In experiments on Co (cubic close-packed (fcc), nanocrystalline, Fm-3m), the ordered moment is 1.8 μB (film, 21.6 nm, for Co, 300 K, SQUID magnetometry). According to DFT-LDA, Co (Fm-3m) has an electronic density of states near the Fermi level (within about 0.2 eV) of 1.224 states/eV per atom, a mean carrier speed at the Fermi energy of 3.555 10⁵ m/s, a spin polarisation in the vicinity of the Fermi level of -72.76 % and a highest spin moment of any atom of 1.642 Bohr magnetons.
At the GGA-PBE level, Al5Co2 (C2/m, #12) shows an electronic density of states near the Fermi level (within about 0.2 eV) of 0.408 states/eV per atom.
At the GGA-PBEsol level, CoNi2Ge6 (I4/mmm) (on the lattice of CoNi2Si6) shows an electronic density of states near the Fermi level (within about 0.2 eV) of 0.240 states/eV per atom.
According to GFN1-xTB (tight binding), ordered Ta0.5Nb1.5Se3 (Pm, #6) (+1% biaxial strain in the (001) plane) has an electronic density of states near the Fermi level (within about 0.2 eV) of 0.861 states/eV per atom, a strain energy per atom of 1.261 meV atom⁻¹ and a direction-averaged in-plane stress σ_ip (positive for tension) of 0.835 GPa.
At the GGA-PBEsol level, W5Ti2 (Fmmm, #69) (+2% uniaxial strain along [100]) shows an electronic density of states near the Fermi level (within about 0.2 eV) of 0.858 states/eV per atom, a strain energy per atom of 6.063 meV atom⁻¹ and a uniaxial tensile stress (negative in compression) of 6.053 GPa.
At the SCAN level, BiPb (P4/mmm, #123) shows an electronic density of states near the Fermi level (within about 0.2 eV) of 0.504 states/eV per atom and a mean carrier speed at the Fermi energy of 11.39 10⁵ m/s.
According to r²SCAN, FeWB8 (C2/m, #12) has an electronic density of states near the Fermi level (within about 0.2 eV) of 0.090 states/eV per atom.
At the GFN1-xTB (tight binding) level, SnCSi6 (R3m, #160) shows an electronic density of states near the Fermi level (within about 0.2 eV) of 0.275 states/eV per atom.
According to GGA-PBE, Ga3Ge (C2/m, #12) has an electronic density of states near the Fermi level (within about 0.2 eV) of 0.412 states/eV per atom.
At the r²SCAN level, Ta2ZrC2Si (P-3m1, #164) shows an electronic density of states near the Fermi level (within about 0.2 eV) of 0.562 states/eV per atom.
At the r²SCAN+rVV10 level, beta-molybdenum digermanide (I4/mmm, #139) shows an electronic density of states near the Fermi level (within about 0.2 eV) of 0.155 states/eV per atom and a mean carrier speed at the Fermi energy of 4.173 10⁵ m/s.
At the GGA-PBEsol level, MnNi2Al (Fm-3m) (-1.5% uniaxial strain along [001]) shows an electronic density of states near the Fermi level (within about 0.2 eV) of 0.663 states/eV per atom, a mean carrier speed at the Fermi energy of 4.290 10⁵ m/s, a spin polarisation in the vicinity of the Fermi level of -33.72 %, a highest spin moment of any atom of 3.187 Bohr magnetons, a strain energy per atom of 0.462 meV atom⁻¹ and a uniaxial tensile stress (negative in compression) of -0.628 GPa.
According to GGA-PBEsol, NbTiC2 (P4/mmm, #123) (+1.5% biaxial strain in the (001) plane) has an electronic density of states near the Fermi level (within about 0.2 eV) of 0.329 states/eV per atom, a mean carrier speed at the Fermi energy of 6.337 10⁵ m/s, a strain energy per atom of 9.732 meV atom⁻¹ and a direction-averaged in-plane stress σ_ip (positive for tension) of 9.652 GPa.
According to GGA-PBE, CuGaS2 (copper gallium disulfide) (P3m1, #156) (-3% biaxial strain in the (0001) plane) (remark: doubtful) has an electronic density of states near the Fermi level (within about 0.2 eV) of 0.080 states/eV per atom.
According to DFT-LDA, Sn2ZnLi (P-3m1, #164) has an electronic density of states near the Fermi level (within about 0.2 eV) of 0.357 states/eV per atom and a mean carrier speed at the Fermi energy of 8.721 10⁵ m/s.
At the GGA-PBE level, RuZnAs2 (R3m, #160) shows an electronic density of states near the Fermi level (within about 0.2 eV) of 0.735 states/eV per atom and a mean carrier speed at the Fermi energy of 3.751 10⁵ m/s.